## TaMnPt6 [P4/mmm]
DFT (PBEsol) results
volume: 15.0 Å³ per atom

## Hg4CdSe4Te [Imm2, #44]
Stillinger-Weber (force field) results
volume: 29.2 Å³ per atom

## A15 Nb3Pt [Pm-3n, #223]
sX-LDA results
volume: 16.8 Å³ per atom
experiment: volume 17.16 Å³/atom (diffraction)

## Ba6SnSiO2 [P4/mmm, #123]
DFT-LDA results
volume: 29.9 Å³ per atom

## bismuth niobate (BiNbO4) [Cmc21, #36], ε_biax = -1.5% in the (001) plane
HSE06 hybrid DFT results
volume: 13.7 Å³ per atom
experiment: unstrained BiNbO4 (P-1): volume 13.55 Å³/atom (diffraction)

## lithium trisilicate (Li2Si3O7) [Pbcm, #57], uniaxial strain ∥ [100]: -1.6%
PET-OMat-S (machine-learned potential) results
volume: 12.3 Å³ per atom
experiment: unstrained Li2Si3O7 (Pbcm): volume 11.95 Å³/atom (298 K, diffraction)

## YHfPt6 [P4/mmm, #123]
DFT (PBEsol) results
volume: 16.3 Å³ per atom

## La2GeCl2 [R-3m], +0.8% biaxial strain in the (0001) plane
r²SCAN+D3(BJ) results
volume: 30.8 Å³ per atom

## Zr2CoPtCu2In2 [P-4m2, #115]
MACE-MPA-0 (machine-learned potential) results
volume: 16.9 Å³ per atom

## In4B2P3As3 [P3m1, #156]
SCAN results
volume: 22.0 Å³ per atom

## MgAgP [P4/nmm]
DFT-LDA results
volume: 16.8 Å³ per atom

## V4MnIr5 [P4/mmm]
r2SCAN meta-GGA results
volume: 13.9 Å³ per atom

## Rb3K2LiP2 [R-3m, #166]
DFT (PBEsol) results
volume: 31.3 Å³ per atom

## Co3PdNi4 [C2/m, #12], under 5 GPa
DFT (PBEsol) results
volume: 10.7 Å³ per atom

## silver gallium selenide (AgGaSe2) [Cm, #8]
PET-OMat-S (machine-learned potential) results
volume: 26.5 Å³ per atom
experiment: AgGaSe2 (I-42d): volume 24.42 Å³/atom (diffraction)

## Ta11W [Cmmm, #65], ε_biax = +4.5% in the (001) plane
PET-OMAD-S (machine-learned potential) results
volume: 18.0 Å³ per atom